First-principles data

Task: estimate the HSE06 hybrid DFT result for TaMoW2 (Fm-3m).
Answer: Poisson's ratio (Hill average) 0.311, longitudinal speed of sound in a polycrystal 5.220 km/s, transverse speed of sound in a polycrystal 2.733 km/s and elastic Debye temperature 360.0 K

Q: What does revPBE0 give for rutile GeO2 (P42/mnm) (+0.8% uniaxial strain along [001])?
A: The theoretical smallest direct gap is 4.382 eV.
In experiments on unstrained GeO2 (rutile, P42/mnm), the band gap is 4.68 eV (10 K, optical absorption).

Task: estimate the SevenNet-0 (machine-learned potential) result for In3BiO7 (Cmcm, #63).
Answer: shear modulus (Hill average) 46.68 GPa, Young's modulus (Hill average) 127.0 GPa, highest zone-centre vibration of the computed cell 700.9 cm⁻¹, Poisson's ratio (Hill average) 0.360, longitudinal speed of sound in a polycrystal 5.346 km/s and transverse speed of sound in a polycrystal 2.497 km/s

Q: What does PET-OMat-S (machine-learned potential) give for WRuCu2 (I-4m2, #119)?
A: The formation energy is 0.19 eV per atom.

Task: estimate the HSE06 hybrid DFT result for Ba3FeBi2O9 (P-3m1, #164) (at a pressure of 3 GPa).
Answer: volume 14.5 Å³ per atom

Q: What does DFT (PBEsol) give for In2Al2SbAs3 (Cm, #8) (remark: without LO-TO splitting)?
A: The highest zone-center phonon frequency is 345 cm⁻¹.

Q: What does r2SCAN meta-GGA give for Pr2Cu2GeSn (P-6m2, #187)?
A: The formation energy is -0.69 eV per atom.

Task: estimate the PBEsol+SOC result for Co5Al4Si (P4/mmm, #123).
Answer: density of states within about 0.2 eV of the Fermi level 0.573 states/eV per atom, largest spin moment on one atom 0.439 μB and largest orbital moment on one atom, in size 0.014 μB

Task: estimate the DFT (PBEsol) result for GaAl6N3As4 (R3m, #160).
Answer: volume 17.1 Å³ per atom

Q: What does r²SCAN+D3(BJ) give for ordered HfTe0.75Se0.25 (I4mm, #107)?
A: The formation energy is -0.90 eV per atom.

Q: What does OFR2 give for Hf3ON (R3m)?
A: The density of states within about 0.2 eV of the Fermi level is 0.360 states/eV per atom.

Q: What does r2SCAN meta-GGA give for NbMoRh2Al4 (P-4m2, #115)?
A: The volume is 15.0 Å³ per atom.

Q: What does SOGGA11 give for ZrTi2Co6Ge3 (Immm, #71)?
A: The formation energy is -0.51 eV per atom.

Task: estimate the PBE0 result for magnesium cyanamide (R-3m, #166).
Answer: theoretical smallest direct gap 6.650 eV

Task: estimate the r2SCAN meta-GGA result for W2PtRu (Amm2, #38).
Answer: formation energy -0.01 eV per atom

Q: What does r2SCAN meta-GGA give for LiS2 (P21/c, #14)?
A: The theoretical smallest direct gap is 0.702 eV.

Task: estimate the MACE-MPA-0 (machine-learned potential) result for Na4OBrI (I4mm, #107).
Answer: lowest optical phonon at the zone centre (negative if imaginary) 54.87 cm⁻¹

Q: What does r²SCAN+D3(BJ)-ATM give for Au2Ca2BiSb (P-4m2, #115)?
A: The volume is 26.2 Å³ per atom.

Q: What does r2SCAN meta-GGA give for TlHIBr (Ima2)?
A: The theoretical band gap is 2.38 eV.

Q: What does HSE06 hybrid DFT give for CuAl7 (Fm-3m) (remark: doubtful: it includes the strain energy of another functional's geometry)?
A: The formation energy is -0.02 eV per atom.

Q: What does DFT (PBEsol) give for Y2Pt3NiAl2 (P3m1, #156)?
A: The bulk modulus is 129 GPa.

Q: What does r2SCAN meta-GGA give for Ta3VC2 (Pm)?
A: The density is 13.03 g/cm³, the mean distance to the nearest neighbour is 2.121 Å, the lattice constant a is 4.856 Å, the lattice constant b is 3.069 Å, the lattice constant c is 5.284 Å and the β of the conventional cell is 90.47 °.

Q: What does GW (G0W0 from HSE06) give for SrZnSi2N4 (I-4, #82)?
A: The theoretical band gap is 3.58 eV.

Task: estimate the r2SCAN meta-GGA result for AgTi4 (I4/mmm, #139) (same cell size and shape as AgAl4).
Answer: mean distance to the nearest neighbour 2.803 Å and mean distance from the Ti site to its 12 nearest neighbours 2.835 Å